pyrite-type NiSe2 (Pa-3) was studied in RPBE, where its a equals 6.026 Å. As measured, NiSe2 (Pa-3) has a = 5.96 Å (powder).
B2 HfRh was studied in r²SCANh, where its a equals 3.252 Å. Measurements on it find a = 3.227 Å (CsCl type, X-ray diffraction).
YGG (Y3Ga5O12) was studied in r²SCAN+D3, where its a equals 12.248 Å. When it is measured, a = 12.27 Å (garnet).
Within PBE0, La5Si3 (I4/mcm) is found to have an a of 8.021 Å and a unit cell dimension c of 13.936 Å. Measurements on it find a = 7.95, c = 14.04 Å (Cr5B3 type).
cubic spinel Ge3N4 was studied in revPBE+D3, where its a equals 8.238 Å. As measured, Ge3N4 (Fd-3m) has a = 8.213 Å (powder, X-ray diffraction).
Within revTPSS, Rb2CuVS4 (Fddd, #70) is found to have an a of 5.394 Å, a length of lattice vector b of 13.534 Å and a unit cell dimension c of 23.817 Å. Experiment gives it a = 5.448, b = 13.31, c = 23.431 Å (X-ray diffraction, on the paper's own axes).
orthorhombic AgNbO3 (Pbcm, #57) was studied in r²SCAN0, where its a equals 5.546 Å, its length of lattice vector b equals 5.613 Å and its unit cell dimension c equals 15.505 Å. In experiments on it, a = 5.546, b = 5.603, c = 15.636 Å (292 K, diffraction, on the paper's own axes).
Within HSEsol, Ba2TbNbO6 (I4/m, #87) is found to have an a of 5.909 Å and a unit cell dimension c of 8.435 Å. As measured, Ba2TbNbO6 (I4/m) has a = 5.984, c = 8.482 Å (diffraction).
Na3AlF6 (P21/c) was studied in rVV10, where its a equals 5.406 Å, its length of lattice vector b equals 5.632 Å, its unit cell dimension c equals 9.450 Å and its crystallographic angle β equals 124.54 °. As measured, it has a = 5.414 Å (monoclinic alpha phase, 295 K, P21/n setting, diffraction, on the paper's own axes).
Cs3Bi2I6Cl3 (P-3m1, #164) was studied in r²SCAN0, where its a equals 8.321 Å and its unit cell dimension c equals 10.068 Å. Experiment gives it a = 8.244, c = 10.034 Å (trigonal layered <111> halide perovskite, 300 K, synchrotron powder XRD refinement).
Within PBEsol, Zn3As2 (P42/nmc) is found to have an a of 8.274 Å and a unit cell dimension c of 11.631 Å. Experiment gives Zn3As2 (P42/nmc) a = 8.33, c = 11.78 Å.
Within r2SCAN, scheelite LiLuF4 is found to have an a of 5.121 Å and a unit cell dimension c of 10.541 Å. In the lab, LiLuF4 (I41/a) shows a = 5.123, c = 10.52 Å (single crystal).
Within HSEsol, monoclinic NdPO4 is found to have an a of 6.356 Å, a length of lattice vector b of 6.927 Å, a unit cell dimension c of 8.074 Å and a crystallographic angle β of 126.10 °. Measurements on it find b = 6.95 Å (diffraction, on the paper's own axes).
Within PBEsol, B20 CoSi is found to have an a of 4.386 Å. When CoSi (P213) is measured, a = 4.447 Å (FeSi type (B20), X-ray diffraction).
Within revPBE, rock-salt LiCl (Fm-3m, #225) is found to have an a of 5.246 Å. Experiment gives it a = 5.14 Å (rock-salt, 323 K, salt in PDMS foam, dry N2, partly dehydrated, in situ XRD).
Within PBE0, CrB-type NbB (Cmcm) is found to have an a of 3.278 Å, a length of lattice vector b of 8.706 Å and a unit cell dimension c of 3.157 Å. When it is measured, a = 3.296, b = 8.722, c = 3.165 Å (polycrystal, 295 K, powder X-ray diffraction, on the paper's own axes).
Within r2SCAN, Nd2Zr2O7 (Fd-3m) is found to have an a of 10.709 Å. In the lab, it shows a = 10.661 Å (pyrochlore).
Within rev-vdW-DF2, Na2ZnGe2S6 (Cc, #9) is found to have an a of 7.254 Å, a length of lattice vector b of 12.392 Å, a unit cell dimension c of 11.498 Å and a crystallographic angle β of 99.94 °.
Within revPBE+D3, Pb5S2I6 (C2/m, #12) is found to have an a of 14.177 Å, a length of lattice vector b of 4.429 Å, a unit cell dimension c of 14.525 Å and a crystallographic angle β of 97.81 °. In experiments on it, a = 14.338, b = 4.437, c = 14.552 Å (single crystal, single-crystal X-ray diffraction, on the paper's own axes).
Magnéli phase V4O7 was studied in LAK, where its a equals 5.586 Å, its length of lattice vector b equals 6.895 Å, its unit cell dimension c equals 7.005 Å, its unit-cell parameter α equals 63.37 °, its crystallographic angle β equals 71.63 ° and its angle between the a and b axes equals 76.51 °. As measured, it has a = 5.504 Å (four-circle X-ray diffraction, on the paper's own axes).
Within vdW-DF2, Cu3Au-type PdCu3 is found to have an a of 3.850 Å. In experiments on PdCu3 (Pm-3m), a = 3.662 Å (α', ordered Cu3Au type).
Within PBEsol, Mo5Ge3 (P63/mcm, #193) is found to have an a of 7.376 Å and a unit cell dimension c of 5.086 Å.
Within r2SCAN, matlockite-type SrClF is found to have an a of 4.124 Å and a unit cell dimension c of 6.980 Å. In experiments on it, a = 4.126, c = 6.958 Å.
Within r²SCAN+D3, γ-Ni31Si12 is found to have an a of 6.563 Å and a unit cell dimension c of 12.085 Å. When Ni31Si12 (P321) is measured, a = 6.671, c = 12.288 Å (hexagonal, X-ray diffraction).
KInSe2 (C2/c, #15) was studied in HSE06, where its a equals 11.563 Å, its length of lattice vector b equals 11.569 Å, its unit cell dimension c equals 15.818 Å and its crystallographic angle β equals 100.44 °.
B2 ZrRu (Pm-3m) was studied in B3LYP, where its a equals 3.286 Å. Experimentally, it has a = 3.25 Å (CsCl type).
CaZn2N2 (P-3m1) was studied in B3LYP, where its a equals 3.481 Å and its unit cell dimension c equals 6.070 Å. When CaZn2N2 (P-3m1) is measured, a = 3.464, c = 6.01 Å (powder X-ray diffraction).
Within rev-vdW-DF2, rock-salt CaO (Fm-3m, #225) is found to have an a of 4.792 Å. When CaO (Fm-3m) is measured, a = 4.81 Å (powder, X-ray diffraction).
Within LDA, Tl2SeO4 (Pnma, #62) (remark: it relaxed far from the starting structure) is found to have an a of 7.658 Å, a length of lattice vector b of 5.659 Å and a unit cell dimension c of 11.177 Å. Experiment gives it a = 7.927, b = 6.086, c = 10.934 Å (291 K, diffraction, on the paper's own axes).
tetragonal perovskite BaTiO3 was studied in r²SCANh, where its a equals 3.959 Å and its unit cell dimension c equals 4.115 Å. As measured, it has a = 3.994, c = 4.038 Å (tetragonal, phase stable 263-397 K).
ErAu2 (I4/mmm, #139) was studied in r2SCAN, where its a equals 3.686 Å and its unit cell dimension c equals 8.933 Å. Measurements on it find a = 3.665, c = 8.932 Å (CaC2 type).
EuCdGeSe4 (Ama2, #40) was studied in PBE, where its a equals 10.842 Å, its length of lattice vector b equals 10.729 Å and its unit cell dimension c equals 6.743 Å. As measured, it has a = 10.752, b = 10.627, c = 6.674 Å (293 K, X-ray diffraction, on the paper's own axes).